First-principles data

Crystal & Symmetry & System & Functional & Volume [Å^3/atom] & experiment \\
\hline
Ba2FeTcO6 & P63mc & - & r²SCAN & 13.6 & - \\
BaRh2Be2 & I4/mmm & without spin polarization & r²SCAN & 19.1 & - \\
KErO2 & R-3m & - & r²SCAN & 15.5 & volume 15.78 Å³/atom (diffraction) \\
FeCr5S8 & C2/m & - & r²SCAN & 16.9 & - \\